Simulation summary

r2SCAN run on La2CSe (No. 166) finished: magnetic moment per atom = 0.00 Bohr magnetons per atom
r2SCAN run on KIn4 (I4/mmm) finished: density ρ = 5.52 g/cm^3, energy relative to competing phases = -40 meV per atom, E_coh per atom = 2.34 eV atom⁻¹, DOS at EF = 0.24 per eV per atom
r2SCAN run on Cu2PdH2 (No. 139) finished: density ρ = 8.82 g/cm^3, DOS at EF = 0.198 per eV per atom
PBEsol run on SnInNaTe4 (No. 82) finished: magnetic moment per atom = 0.00 Bohr magnetons per atom
r2SCAN+rVV10 run on PdCaBr6 (No. 148) finished: magnetic moment per atom = 0.00 Bohr magnetons per atom
r2SCAN run on orthorhombic TiNd2O5 finished: volume per atom = 14.8 Å3/atom; vs observed: volume 14.61 Å³/atom (diffraction)
r2SCAN run on MgCa2AsN (No. 46) finished: static dielectric constant ε0 = 21.6
r2SCAN+rVV10 run on InMgCl3 (No. 62) finished: magnetic moment per atom = 0.00 Bohr magnetons per atom
r2SCAN run on PbSb2O6-type CaSb2O6 (P-31m) finished: density ρ = 5.24 g/cm^3, energy relative to competing phases = -78 meV per atom, E_coh per atom = 4.76 eV atom⁻¹
scattering in proportion to the density of states in r2SCAN with spin-orbit coupling run on Hg2TeS (I-42d), temperature: 300 finished: thermoelectric power of the undoped compound at 300 K, with relaxation time inversely proportional to the density of states = -124 μV/K
r2SCAN+D4 run on HfTe3 (hafnium tritelluride) (No. 11) finished: density ρ = 7.93 g/cm^3, DOS at EF = 0.31 per eV per atom
linear response in PBEsol run on AgCs2GeBr4Cl2 (No. 139) finished: dimensionless e-ph coupling constant = 0.71
r2SCAN run on BiRh2As (No. 31) finished: logarithmic average phonon frequency ω_log in r2SCAN = 10.6 meV, London magnetic penetration depth of the defect-free crystal from r2SCAN = 81 nm, clean-limit coherence length (r2SCAN) = 253 nm, relative spread of the superconducting gap Δk across the Fermi surface in r2SCAN = 54 %, electron–phonon coupling constant times mean square phonon energy in r2SCAN = 100 meV²
HSE06 run on Ga2Mg2Se5 (No. 44) finished: calculated energy band gap = 1.56 eV
linear response in LDA run on Zr2CN (No. 166) finished: Stoner factor (maximum value) = 0.34
r2SCAN run on Au2CaBa (No. 59) finished: calculated energy band gap = 0.00 eV
r2SCAN run on SnAuSrLiP (No. 156) finished: volume per atom = 24.6 Å3/atom
PBEsol run on NaLiPbO3 (C2/m) finished: magnetic moment per atom = 0.00 Bohr magnetons per atom
r2SCAN+rVV10 run on Bi2AcNaTe (No. 129) finished: density ρ = 8.25 g/cm^3, energy relative to competing phases = 5 meV per atom, E_coh per atom = 3.53 eV atom⁻¹, DOS at EF = 0.36 per eV per atom
strained cells' levels (r2SCAN, without spin-orbit coupling) run on SnTiBa2O6 (No. 225), temperature: 600, bands: hse06, carriers: electrons, doping: 21 finished: electron DP constant = 2.6 eV
HSE06 run on TiHfPb2O6 (No. 107) finished: calculated minimum direct energy gap = 3.87 eV
r2SCAN+rVV10 run on Te7O12F4 (No. 1) finished: density ρ = 5.34 g/cm^3, energy relative to competing phases = 49 meV per atom, E_coh per atom = 3.75 eV atom⁻¹
r2SCAN run on ZrTiO4 (zirconium titanate) (No. 30) (remark: without LO-TO splitting) finished: ω_max(Γ) = 797 1/cm; vs observed: ZrTiO4 (zirconium titanate, Zr/Ti disordered, Pbcn): highest zone-centre phonon 790 cm⁻¹ (powder, Raman spectroscopy)
DD-r2SCANH with spin-orbit coupling run on Ca2H3Br (R-3m) finished: DD-r2SCANH minimum direct gap minus fundamental gap = 0.79 eV